At the r²SCAN level, ordered Sc0.5Al0.5N in P3m1, no. 156 (at 10 gigapascals) shows a lattice constant a of 3.474 Å, a lattice constant c of 4.285 Å, a density of 3.705 g/cm³, a mean distance to the nearest neighbour of 2.006 Å, a shortest distance from Al to its first shell of neighbours of 2.006 Å and a longest distance from Al to its first shell of neighbours of 2.124 Å.
At the r²SCAN level, Ta4AlSi in I422 shows a lattice constant a of 6.252 Å, a lattice constant c of 5.069 Å, a density of 13.05 g/cm³ and a mean distance to the nearest neighbour of 2.624 Å.
At the r²SCAN level, TaNO in C2/m (-3% uniaxial strain along [001]) shows a lattice constant a of 13.10 Å, a lattice constant b of 3.875 Å, a lattice constant c of 6.520 Å, a density of 8.786 g/cm³, a mean distance to the nearest neighbour of 1.938 Å and a shortest distance from Ta to its first shell of neighbours of 1.887 Å. In the lab, TaNO (C2/m) shows a = 12.931, b = 3.874, c = 6.698 Å (powder X-ray diffraction, on the paper's own axes).
At the r²SCAN level, Be3Zn3S5Se in P3m1, no. 156 ((0001) plane strained biaxially by +2%) shows a lattice constant a of 3.730 Å, a lattice constant c of 17.94 Å, a density of 3.552 g/cm³, a mean distance to the nearest neighbour of 2.213 Å, a shortest distance from Zn to its first shell of neighbours of 2.310 Å and a longest distance from Zn to its first shell of neighbours of 2.380 Å.
At the r²SCAN level, caesium hexachloroniobate(V) in R-3m, no. 166 shows a lattice constant a of 6.924 Å, a lattice constant c of 18.86 Å, a density of 2.789 g/cm³ and a mean distance to the nearest neighbour of 2.556 Å.
At the r²SCAN level, Sr4N2HBr in R-3m, no. 166 shows a lattice constant a of 3.873 Å, a lattice constant c of 40.90 Å, a density of 4.307 g/cm³ and a mean distance to the nearest neighbour of 2.719 Å.
According to r²SCAN, wurtzite-derived Mg2PN3 has a lattice constant a of 9.712 Å, a lattice constant b of 5.645 Å, a lattice constant c of 4.692 Å, a density of 3.140 g/cm³, a mean distance to the nearest neighbour of 1.777 Å and a mean distance from P to its 4 nearest neighbours of 1.649 Å. Experimentally, it has a = 9.705 Å (powder X-ray diffraction, on the paper's own axes).
At the HSE06 level, ScCuSnS3 in Cmc21 shows a lattice constant a of 3.813 Å, a lattice constant b of 13.05 Å, a lattice constant c of 9.896 Å, a density of 4.363 g/cm³, a mean distance to the nearest neighbour of 2.407 Å and a mean distance from Cu to its 4 nearest neighbours of 2.332 Å.
According to r²SCAN, the Hf-Cu-Zn compound HfCuZn in Immm, no. 71 has a lattice constant a of 4.272 Å, a lattice constant b of 5.912 Å, a lattice constant c of 7.434 Å, a density of 10.88 g/cm³ and a mean distance to the nearest neighbour of 2.599 Å.
According to r²SCAN, Mg3N2 in R-3c (+1% uniaxial strain along [0001]) has a lattice constant a of 5.369 Å, a lattice constant c of 14.39 Å, a density of 2.799 g/cm³, a mean distance to the nearest neighbour of 2.090 Å, a shortest distance from Mg to its first shell of neighbours of 2.090 Å and a longest distance from Mg to its first shell of neighbours of 2.200 Å. In the lab, unstrained Mg3N2 (Mn2O3 type, Ia-3) shows a density of 2.712 g/cm³.
According to r²SCAN, the yttrium silver sulfide YAgS2 in P3m1, no. 156 has a lattice constant a of 4.031 Å, a lattice constant c of 6.627 Å, a density of 4.646 g/cm³ and a mean distance to the nearest neighbour of 2.565 Å.
According to r²SCAN, SrCr2C2 in I4/mmm (+1% biaxial strain in the (001) plane) has a lattice constant a of 3.713 Å, a lattice constant c of 10.70 Å, a density of 4.857 g/cm³, a mean distance to the nearest neighbour of 2.254 Å, a shortest distance from Sr to its first shell of neighbours of 3.253 Å and a longest distance from Sr to its first shell of neighbours of 3.713 Å.